Calculations on PtNi6 in C2/m (no spin) with PBE yield an atomic volume of 11.7 Å³ per atom.

Calculations on the scandium indium nitride Sc₆InN₇ in R3̄m with PET-OMAD-S (machine-learned potential) yield an atomic volume of 11.3 Å³ per atom.

With PBEsol, we obtain for the In-Sn compound InSn₃ in Fm3̄m an atomic volume of 26.3 Å³ per atom.

Calculations on alpha-quartz GeO2 in P3221 (+1.2% biaxial strain in the (0001) plane) with PBE yield an atomic volume of 14.6 Å³ per atom. As measured, unstrained GeO2 (P3121) has a volume of 13.54 Å³/atom (298 K, diffraction).

Calculations on the zirconium tantalum carbide ZrTa₂C₃ in C2/m with PET-MAD-S 1.6 (machine-learned potential) yield an atomic volume of 11.7 Å³ per atom.

With PBEsol, we obtain for the lithium niobium bismuth oxide Li₂NbBiO₆ in R3̄ (uniaxially strained by +3% along [0001]) an atomic volume of 11.3 Å³ per atom.

Calculations on ZrTi2Zn2Sn2 in Fmmm (-2% biaxial strain in the (010) plane) with PBE yield an atomic volume of 18.2 Å³ per atom.

Calculations on B2 CuSc in Pm3̄m with r2SCAN yield an atomic volume of 17.0 Å³ per atom. As measured, it has a volume of 17.26 Å³/atom (diffraction).

Calculations on BiSbSeTe₂ in C2/m (-3% (100) biaxial strain) with PET-MAD-S 1.6+D3(BJ) (machine-learned potential) yield an atomic volume of 31.1 Å³ per atom.

With PBE, we obtain for the silver copper sulfide AgCuS in Cmcm (-1.2% (010) biaxial strain) an atomic volume of 18.9 Å³ per atom. Experimentally, unstrained AgCuS (Cmcm) has a volume of 18.00 Å³/atom (diffraction).

Calculations on BGaP₂ in P3̄m1 with r2SCAN yield an atomic volume of 14.5 Å³ per atom.

With PBE, we obtain for Ga5N2P2As in R3m (+1% uniaxial strain along [0001]) an atomic volume of 17.8 Å³ per atom.

With PBEsol, we obtain for SrAl2TiO6 in R32 (at 7.5 GPa) an atomic volume of 9.6 Å³ per atom.

With AM05, we obtain for In₂NP in P3m1 (at p = 3 GPa) an atomic volume of 19.9 Å³ per atom.

Calculations on AuScAsCl in P3m1 with LDA (remark: doubtful: it relaxed to a cell whose proportions differ from the given one's by over 8%) yield an atomic volume of 22.1 Å³ per atom.

Calculations on the cobalt platinum boride CoPtB in Fmmm with PBEsol yield an atomic volume of 10.5 Å³ per atom.

With PBE+D3(BJ), we obtain for As₄Ga₂PSb₃ in R3m (remark: doubtful: the cells may differ in a second way, such as a distortion that only some of them made, so their differences needn't come from the stated change) an atomic volume of 24.0 Å³ per atom.

Calculations on ordered Hg₀.₅Zn₀.₅S in P3m1 (-3.6% (0001) biaxial strain) with Stillinger-Weber (force field) yield an atomic volume of 21.5 Å³ per atom.

With PBEsol, we obtain for L12 NbRu3 in Pm-3m an atomic volume of 14.3 Å³ per atom.

Calculations on the cobalt nickel silicide Co₃NiSi₈ in Cmmm (uniaxially strained by +2% along [010]) with PBEsol yield an atomic volume of 12.6 Å³ per atom.

Calculations on the cesium manganese telluride Cs₂MnTe₂ in Ibam (uniaxially strained by -4.5% along [010]) with PBEsol yield an atomic volume of 41.0 Å³ per atom. As measured, unstrained Cs2MnTe2 (Ibam) has a volume of 43.20 Å³/atom (diffraction).

Calculations on GdFeO3-type BaS₃Zr (-1.5% (010) biaxial strain) with CHGNet 0.3.0+D3(BJ) (machine-learned potential) yield an atomic volume of 24.2 Å³ per atom.

With PBE, we obtain for beta-Ga2Se3 in Cc (-0.5% biaxial strain in the (100) plane) an atomic volume of 26.0 Å³ per atom. Experimentally, unstrained Ga2Se3 (Cc) has a volume of 24.56 Å³/atom (diffraction).

Calculations on the hafnium indium nitride HfIn₃N₄ in Pm3̄m with PBEsol yield an atomic volume of 12.7 Å³ per atom.